Calculated properties

At the MACE-MPA-0 (machine-learned potential) level, hexagonal lithium antimonide shows a volume of 20 Å³/atom. Measurements on it find a volume of 19.88 Å³/atom (diffraction).